Computed values

## NbRu2Al in Fm-3m
PET-OMAD-S (machine-learned potential) results
volume: 14.3 Å³/atom
measured: volume 14.43 Å³/atom (diffraction)

## SnRuPbBaO6 in No. 82
MACE-MPA-0 (machine-learned potential) results
volume: 13.8 Å³/atom